Na2HgSiS2Se2 in C2, monoclinic | DD-RSH-CAM+SOC | calculated min. direct gap 2.938 eV
tetradymite Bi2Te2S, [1-100]–[0001] shear strain: +2.25% | r2SCAN+rVV10 | softest optical mode frequency at q = 0 (negative if unstable) 35.30 cm⁻¹
LaYRhCu in Amm2 | HSE | calculated band-gap energy 0.00 eV
MgCd2ZnTe4 in R3m | AM05 | average volume per atom 32.9 Å³/atom
Sn4Te5 in I4/m | MACE-MPA-0 (machine-learned potential) | ΔH_f -0.25 eV atom⁻¹
lead platinum oxide (PbPtO4) in Cmmm, orthorhombic | HSE | electronic DOS in a window of about ±0.2 eV centered on the Fermi energy 0.046 states/eV per atom
TaZr4Zn3 in P4/mmm | PET-OMat-S (machine-learned potential) | average volume per atom 19.2 Å³/atom
intermetallic LiPtGa in P63/mmc, hexagonal, in the unit cell of ZrPtGa | r²SCAN | electronic DOS in a window of about ±0.2 eV centered on the Fermi energy 0.329 states/eV per atom
ordered Cd0.75Hg0.25S0.5Te0.5 in P3m1, trigonal, +1% strain applied along the [0001] axis | r²SCAN | strain energy 0.561 meV atom⁻¹ | uniaxial normal stress (compression negative) 0.597 GPa
ZrSn2S5Se in P3m1, trigonal, in the unit cell of TiSn2S5Se | r2SCAN+D3(BJ) | calculated min. direct gap 1.531 eV
ordered Mg0.25Hg0.75S0.75Te0.25 in Pmn21, orthorhombic | GGA-PBEsol | softest optical mode frequency at q = 0 (negative if unstable) 20.21 cm⁻¹
intermetallic Rh2CuGa in Fm-3m, cubic | r2SCAN+rVV10 | ΔH_f -0.41 eV atom⁻¹
vanadium tungsten boride (V2WB6) in R-3m, rhombohedral | rSCAN | average volume per atom 8.1 Å³/atom
CdScSbTe in R3m | r²SCAN | softest optical mode frequency at q = 0 (negative if unstable) 28.60 cm⁻¹
intermetallic TiAg in Pm-3m, cubic | r²SCAN (remark: without LO-TO splitting) | top zone-centre optical mode 186 cm⁻¹
L12 CrCo3 in Pm-3m, cubic | r²SCAN (remark: without LO-TO splitting) | top zone-centre optical mode 293 cm⁻¹
solid hydrogen peroxide (HO), 8 GPa | HSE06+D3 | average volume per atom 6.3 Å³/atom [experimental value: HO (P41212) at ambient pressure: volume = 8.24 Å³/atom (diffraction)]
Hg2AtBr3 in Cm, monoclinic | TASK (remark: doubtful) | orientationally averaged effective hole mass (harmonic average) 1.168 mₑ
intermetallic RuCu in Amm2, orthorhombic | HSE | average volume per atom 12.6 Å³/atom
GaB3P2Sb2 in Cmm2, orthorhombic | GGA-PBEsol | ΔH_f 0.19 eV atom⁻¹
Te2O2I7F in P1, triclinic | mTASK | orientationally averaged effective hole mass (harmonic average) 0.896 mₑ
Co7Cu in Fm-3m | PET-OMat-S (machine-learned potential) | polycrystalline longitudinal sound velocity 5.841 km s⁻¹ | v_t (polycrystal) 3.175 km s⁻¹ | Debye temperature derived from elastic moduli 474.6 K
BaInSiF in P4/nmm, tetragonal | r²SCAN | average volume per atom 23.9 Å³/atom
NbW2S4Te2 in Cm | r2SCAN+D3(BJ) | shortest bond length from Te to its first coordination sphere 2.705 angstrom | distance from Te to its farthest first-shell neighbor 2.726 angstrom
cesium beryllium antimonide (CsBeSb) in P-6m2, hexagonal | HSE (remark: doubtful) | electron effective mass 0.37 mₑ
intermetallic PdAuZn in I4mm, tetragonal, +1.5% equibiaxial strain in (001) | r2SCAN+SOC | average volume per atom 15.1 Å³/atom
V in Im-3m | GGA-PBEsol | average volume per atom 12.9 Å³/atom [experimental value: volume = 13.73 Å³/atom (diffraction)]
cubic indium nitride | vdW-DF2 | average volume per atom 17.2 Å³/atom [experimental value: InN (P63mc): volume = 15.39 Å³/atom (diffraction)]
alpha-MgH2 in P42/mnm, at 3 GPa | GGA-PBEsol (remark: doubtful: two programs disagree under PBEsol) | mean coefficient of linear thermal expansion at T = 300 K 0.932 ppm/°C
anatase titanium dioxide, +0.75% strain applied along the [100] axis | GFN1-xTB (tight binding) | strain energy 0.158 meV atom⁻¹ | uniaxial normal stress (compression negative) 0.769 GPa
wurtzite InSb in P63mc, +3% shear strain between [0001] and [1-100] | HSE (remark: doubtful: the gap is so narrow that the bands may be crossed or inverted) | calculated band-gap energy 0.12 eV [experimental value: unstrained InSb (F-43m): band gap = 0.16 eV]
Na3InP2 in Ibam, -1% biaxial strain in the (001) plane | TASK | calculated band-gap energy 2.22 eV [experimental value: unstrained Na3InP2 (P21/c): band gap = 1.37 eV (powder, UV-Vis reflectance)]